First-principles data

HSE06 hybrid DFT run on Ni5Si, (010)-oriented film, about 11 Å thick, with Pt for the outermost Ni finished: magnetization M = 0.4 Bohr magnetons per atom
PBEsol+SOC run on Ni2W (10-10) (space group P6/mmm, No. 191), 14.0 Å film finished: N(E) within ~0.2 eV of EF = 0.841 states/eV per atom
HSE06 hybrid DFT run on CaTaAs2 (space group R-3m), P substituting for As, 1 in 14 finished: N(E) within ~0.4 eV of EF = 0.351 states/eV per atom
r2SCAN meta-GGA run on PbSe2Sn (001) (space group P4/nmm, No. 129), 12.1 Å film (remark: doubtful: it includes the strain energy of another functional's geometry) finished: γ_surf = 0.2 J/m²
HISS run on Mg2NiO3 (11-20) (space group P-3m1, No. 164), 6.0 Å film finished: EA = 2.3 eV
r2SCAN meta-GGA run on Mo3P7Ta2W2 (space group P3m1, No. 156), Fe_W defect (site 1 of 2), 1 in 8 finished: N(E) within ~0.4 eV of EF = 0.341 states/eV per atom, near-EF spin polarization = -2.74 %, total magnetization of the cell = 2.67 Bohr magnetons, highest spin moment of any atom = 2.602 Bohr magnetons
r2SCAN meta-GGA run on Ag5Al (space group Pmmn, No. 59), Si_Al defect, 1 in 4 (remark: doubtful: the k-mesh, or the interpolation on it, may be too coarse) finished: a = 3.980 Å, unit-cell parameter b = 8.801 Å, unit-cell edge length c = 5.781 Å
SevenNet-l3i5 (machine-learned potential) run on OPdSc3 (110) (space group Cmcm, No. 63), 12.7 Å film finished: γ_surf = 0.7 J/m²
GGA-PBEsol run on BiMoO4 (010) (space group Pnc2, No. 30), 5.4 Å film (remark: doubtful) finished: γ_surf = 0.4 J/m²
GGA-PBEsol run on CaIn4NaNi4 (space group P-1, No. 2) finished: volume per atom = 20 A^3/atom
HSE06 hybrid DFT run on Pd2SbSr (001) (space group Pnma, No. 62), 9.5 Å film finished: WF = 3.6 eV
HSE06 hybrid DFT run on L12 In3Tm finished: calculated bandgap energy = 0.0 eV; vs expt.: band gap = 0 eV (metallic, no gap)
r2SCAN meta-GGA run on BaCa3Sr2 (110) (space group P4/mmm, No. 123), 13.0 Å film (remark: doubtful: the cells may differ in a second way, such as a distortion that only some of them made, so their differences needn't come from the stated change) finished: γ_surf = 0.4 J/m²
vdW-DF2 run on ordered Si0.5Sn0.5 (space group Pm, No. 6) finished: calculated E_gap (HOMO-LUMO) = 0.000 eV
GGA-PBEsol run on AsEuRbS3 (space group P21/c, No. 14), Sr_Rb defect, 1 in 4 finished: total magnetization of the cell = 27 Bohr magnetons, highest spin moment of any atom = 6.726 Bohr magnetons
r2SCAN meta-GGA run on ordered Hg0.75Zn0.25Te (11-20) (space group R3m, No. 160), 11.3 Å film finished: γ_surf = 0.2 J/m²
HISS run on Br2Cl4Rb2Ti (100) (space group I4/mmm, No. 139), 3.6 Å film finished: calculated minimum direct band gap = 3.856 eV
PET-OMat-S (machine-learned potential) run on ordered Ta0.75Nb0.25W (space group I4mm, No. 107) finished: transverse wave speed cT in a polycrystalline solid = 2.104 km s⁻¹, ΘD (elastic) = 273.5 K
HSE06 hybrid DFT run on PdSnZr (010) (space group Pnma, No. 62), 9.0 Å film finished: calculated bandgap energy = 0.0 eV
HSE06 hybrid DFT run on Al4CuRh3 (space group Pmmm, No. 47), neutral Rh_Al defect (next to 8 Rh), 32-atom cell finished: N(E) within ~0.4 eV of EF = 0.347 states/eV per atom
GGA-PBEsol run on Se10Sn4Ti, neutral Va_Se defect (site 5 of 5) in a sheet, 30-atom cell finished: WF = 5.1 eV
MS1 run on HfIr2Mg (110) (space group Fm-3m, No. 225), 6.7 Å film (remark: doubtful: it includes the strain energy of another functional's geometry) finished: γ_surf = 2.3 J/m²
r2SCAN+rVV10 run on Mo2Co3RhCu2 (space group C222) finished: volume per atom = 12 A^3/atom
MVS run on BMg2Pt6 (space group P4/mmm, No. 123) finished: N(E) within ~0.4 eV of EF = 0.464 states/eV per atom